DFT results

Within SCAN, orthorhombic silver indium disulfide(010) surface (8.2 Å film) (remark: doubtful: it includes the strain energy of another functional's geometry) is found to have an E_surf of 0.42 J/m². When Sb2Se3 (orthorhombic, Pbnm setting, Pnma) is measured, the ionisation energy is 5.13 eV ((100) face, XPS valence band edge and secondary electron cut-off). A 2D sheet of rhombohedral diantimony triselenide (2 layers) was studied in PBE+D4, where its E_vac − E_VBM equals 5.16 eV. Within rev-vdW-DF2, WMoS2Se2 [P-6m2, no. 187] is found to have a heat of formation of -0.78 eV per atom. CsCl-type cobalt monosilicide(110) surface [Pm-3m, no. 221] (9.7 Å film) was studied in vdW-DF (remark: doubtful: it includes the strain energy of another functional's geometry), where its E_surf equals 0.55 J/m². Within WC, a neutral O vacancy (next to 2 Al and 1 Ge) in Ga2Al2GeO8 [C2/m] (39-atom cell, from the pure elements) (remark: doubtful: it includes the strain energy of another functional's geometry) is found to have a formation energy of 5.11 eV. NaSc3HgSb3As [R3m, no. 160] was studied in revTPSS (remark: doubtful: it includes the strain energy of another functional's geometry), where its energy of mixing ΔE_mix (reference states: NaSc3HgSb4 and NaSc3HgAs4, both in space group P-43m) equals -1.880 meV per atom. Measurements on SnSe2 (P-3m1) find a band gap of 1.0 eV (CdI2 type (C6), indirect). Within PBEsol+D3(BJ)+U, 1T-SnSe2 [P-3m1] is found to have a calculated maximum gap around the Fermi energy of 0.667 eV and a calculated energy separation between the highest filled and lowest empty states of 0.667 eV. Within r²SCAN, RbKSr6 [P-6m2, no. 187] is found to have a cell volume per atom of 61.9 Å^3/atom. CaMgF4 [P4/mmm] was studied in r²SCAN, where its calculated maximum gap around the Fermi energy equals 7.087 eV and its calculated energy separation between the highest filled and lowest empty states equals 7.087 eV. Within r²SCAN, a neutral Te vacancy (site 1 of 4) in diantimony tritelluride (Sb2Te3) [Immm, no. 71] (30-atom cell) is found to have a DOS near E_F (about ±0.4 eV) of 0.489 states/eV per atom. Within PBE+D3, the (100) surface of Sr2Ca2Bi2O [Imm2] (9.6 Å film) is found to have a CBM depth below vacuum of 1.84 eV. Sn2SiGeO8 [Immm, no. 71] was studied in SevenNet-l3i5 (machine-learned potential), where its heat of formation equals -1.78 eV per atom. Within GGA-PBEsol, FeCoSi4 [C2/m] is found to have a cell volume per atom of 12.6 Å^3/atom. Within PBE+D3(BJ), a 2D sheet of CdI2-type magnesium diiodide (2 layers) is found to have a CBM depth below vacuum of 2.72 eV. Fe on the Co site (site 1 of 2) in orthorhombic dicobalt silicide (1 in 16) was studied in r²SCAN, where its energy of substitution equals 0.39 eV. Within SevenNet-0 (machine-learned potential), a neutral Hf vacancy in hafnium(III) nitride (HfN) [P63/mmc, no. 194] (36-atom cell, Hf-rich) is found to have a formation energy of 3.22 eV. TiGeSi [Fdd2] was studied in vdW-DF-C09, where its DOS near E_F (about ±0.4 eV) equals 0.359 states/eV per atom. A neutral Li interstitial in boron monophosphide (BP) [Imm2, no. 44] (under -1.2% of biaxial strain in the (110) plane, 32-atom cell, B-rich) was studied in GGA-PBEsol (remark: doubtful), where its formation energy equals 1.92 eV. Within GGA-PBEsol, a (001) surface slab of TaW2 (about 14 Å thick ({110} on the underlying cubic axes), with Mo for the outermost W) is found to have an average nearest-neighbour interatomic distance of 2.698 Å, a height difference Δz between the highest and lowest atoms of 11.12 Å and a distance from a substituted site to the nearest host atom in the film of 2.696 Å. A neutral Y vacancy in C15 YRh2 (24-atom cell, Rh-rich) was studied in r²SCAN (remark: doubtful: it includes the strain energy of another functional's geometry), where its formation energy equals 0.40 eV. Within PET-OMat-S (machine-learned potential), TiMnZnPb [Pmm2] (remark: without LO-TO splitting) is found to have a highest phonon wavenumber at q = 0 (without LO–TO splitting) of 207 cm^-1. Within revPBE, Zr2AlN3 [I4/mmm] is found to have a DOS near E_F (about ±0.2 eV) of 0.197 states/eV per atom. Within r²SCAN, a sheet of In3GaSe3S [Pm] (1 layer) (remark: doubtful) is found to have an E_vac − E_VBM of 6.21 eV. A 2D sheet of PdTiMoS6 [Cm, no. 8] (2 layers) was studied in optB88-vdW (remark: doubtful), where its work function Φ equals 5.68 eV.